Task: estimate the LDA result for a 2D form of W2S3Se (space group Pmn2_1, No. 31) (2 monolayers) (remark: doubtful).
Answer: electron affinity χ 4.7 eV

Task: estimate the LDA result for TiSiN2O (space group Cc, No. 9) (remark: doubtful).
Answer: mh* (harmonic average over directions) 1.986 m_e

Task: estimate the r2SCAN result for Lu substituting for Sr in SrCu4As2 (space group R-3m) (1 in 4).
Answer: substitution energy 0.4 eV

Q: What does PBE give for a vanadium substitutional on tungsten (site 1 of 3) in Mo5W3N8 (space group Cm, No. 8) (sublattice concentration 1/6)?
A: The substitution energy is -1.7 eV.

Task: estimate the PBEsol result for the point defect Al_Sn (site 1 of 2) in Sn2CdMgO6 (space group R3, No. 146) (sublattice concentration 1/8).
Answer: total spin magnetic moment of the cell 1 μB and maximum site-projected spin moment 0.094 μB

Task: estimate the PBEsol result for vacancy-ordered double perovskite cesium hexaiodoplatinate.
Answer: electron effective mass m* 0.32 m_e

Task: estimate the PBE result for the (100) surface of Li3PSe4 (space group I-42m) (6.0 Å film).
Answer: ⟨dNN⟩ 2.316 Å, vertical distance between the film's topmost and bottommost nuclei 5.237 Å and shortest interatomic distance d_min 2.188 Å

Q: What does r²SCAN+rVV10 give for SnPS3 (space group Pc, No. 7)?
A: The calculated maximum gap around the Fermi energy is 2.158 eV and the calculated HOMO-LUMO energy gap ΔEHL is 2.158 eV.

Q: What does PBEsol give for a (11-20)-oriented surface of MoHfN2 (space group P-6m2, No. 187) (t_film = 5.4 Å)?
A: The specific surface energy is 1.2 J m-2.

Q: What does PBEsol give for the neutral point defect Li_i in GaB2As3 (space group P3m1, No. 156) (24-atom simulation cell, with respect to the elemental phases)?
A: The E_f is 1.0 eV.

Q: What does GLLB-SC give for rock-salt barium telluride (space group Fm-3m, No. 225)?
A: The calculated direct band gap is 3.436 eV.

Q: What does PBE give for Cu2Pt (space group P-3m1, No. 164) (remark: doubtful: the average over energy may be far from the value at the Fermi level itself, and can even change the other way)?
A: The density of states within about 0.4 eV of the Fermi energy is 0.385 states/eV per atom.

Task: estimate the r2SCAN result for Al3GaSb2As2 (space group Pm, No. 6).
Answer: formation energy per atom -0.4 eV/atom

Task: estimate the PBE+D3(BJ) result for the neutral point defect V_S (site 1 of 2) in Pt3S2Se4 (space group P3m1, No. 156) (36-site supercell).
Answer: average outward breathing displacement of the defect's nearest neighbours 0.043 Å and maximum host-atom displacement Δr_max 0.181 Å

Task: estimate the PBE result for a (010)-oriented surface of Ga3PAs2 (space group Imm2, No. 44) (t_film = 18.0 Å).
Answer: ⟨dNN⟩ 2.416 Å, vertical distance between the film's topmost and bottommost nuclei 16.49 Å and shortest interatomic distance d_min 2.357 Å

Q: What does PBE+D3(BJ) give for argutite (germanium oxide) (remark: doubtful: it includes the strain energy of another functional's geometry)?
A: The formation energy per atom is -1.7 eV/atom.
As measured, it has a formation enthalpy of -580.1 kJ/mol (298.15 K).